Formula  Symmetry  System  experiment  Method  Result
Ti2H3  Pn-3m  no spin  -  r2SCAN  calculated Eg 0.00 eV
ThUC2  R-3m  -  -  time-dependent r2SCAN  main peak position of the TDDFT energy-loss function 32.4 eV
LaGeSi  I41md  -  -  linear response in PBEsol  λe-ph 0.73
MgZn3Ti2O8  C2/m  -  -  at 0 K, the Pockels tensor  maximum clamped Pockels coefficient r^S 0.00 pm/V; maximum ratio of clamped n³r to the dielectric constant in the field direction 0.00 pm/V; constant-strain EO figure of merit n³r in the most favorable direction 0.0 pm/V
TmZn2  Imma  -  -  r2SCAN  formation energy from the elements -0.46 eV per atom
MgIn2Se4  P-1  -  -  r2SCAN  formation energy from the elements -0.94 eV per atom
SnTaO3F  Cc  -  -  r2SCAN+rVV10  ρ 7.20 g/cm^3; signed distance to the hull of all other phases (positive above) 16 meV per atom; atomisation energy per atom 6.19 eV per atom
NbS2Cl2  P-1  -  -  r2SCAN+D4  formation energy from the elements -1.28 eV per atom
Cs2(NO2)Cl  Amm2  -  -  HSE06+D3  magnetic moment per atom 0.00 μ_B/atom
Ba2Hg17  R-3m  nonmagnetic calculation  -  r2SCAN  cell volume per atom 28.0 Å³/atom
Cs2Sn2O3  P21  -  -  r2SCAN+rVV10  conduction-band density of states effective mass 0.86 mₑ; minimum directional electron effective mass 0.50 mₑ; m*e along the heaviest axis 0.98 mₑ; energy separation to the next conduction band at the CBM 0.12 eV; m*_DOS,h 2.66 mₑ; hole effective mass in the lightest direction 1.01 mₑ
La4MgO6Te  P4/mmm  -  -  r2SCAN  minimum interband spacing to the next-higher band over near-edge electron states 0.71 eV; minimum VB1–VB2 splitting over states near the VBM 0.00 eV; magnitude of the exchange splitting of the conduction band edge 0.00 eV; splitting between the spin-up and spin-down valence band maxima 0.00 eV
BN  F-43m  carriers: holes  -  PBEsol, with the gap widened to HSE06's  ε∞ (scissor-corrected to the HSE06 gap) 4.2; static dielectric constant with the band gap corrected to the HSE06 value 6.5
CsAs4F13  I-4  -  volume = 17.10 Å³/atom (200 K, diffraction)  r2SCAN  cell volume per atom 16.9 Å³/atom
BeB2Se4  P42/m  -  -  r2SCAN  ρ 2.90 g/cm^3; signed distance to the hull of all other phases (positive above) 162 meV per atom; atomisation energy per atom 4.01 eV per atom
SrSi(PO4)2  P-3  temperature: 300  -  r2SCAN  largest eigenvalue of κ_lat (r2SCAN, phonon BTE, T = 300 K) 5.97 W m-1 K-1; smallest principal value of the lattice thermal conductivity tensor at room temperature calculated with the r²SCAN functional 1.94 W m-1 K-1; lattice thermal conductivity anisotropy κ_max/κ_min at room temperature (r2SCAN) 3.1; κL (avg., isotopically pure, 300 K, r2SCAN-BTE) 4.65 W m-1 K-1; average phonon broadening relative to mode frequency at room temperature from the BTE with the r2SCAN functional 2.5 %; Λ at κ_cum/κL = 0.5 (r2SCAN phonon BTE, 300 K) 4.1 nm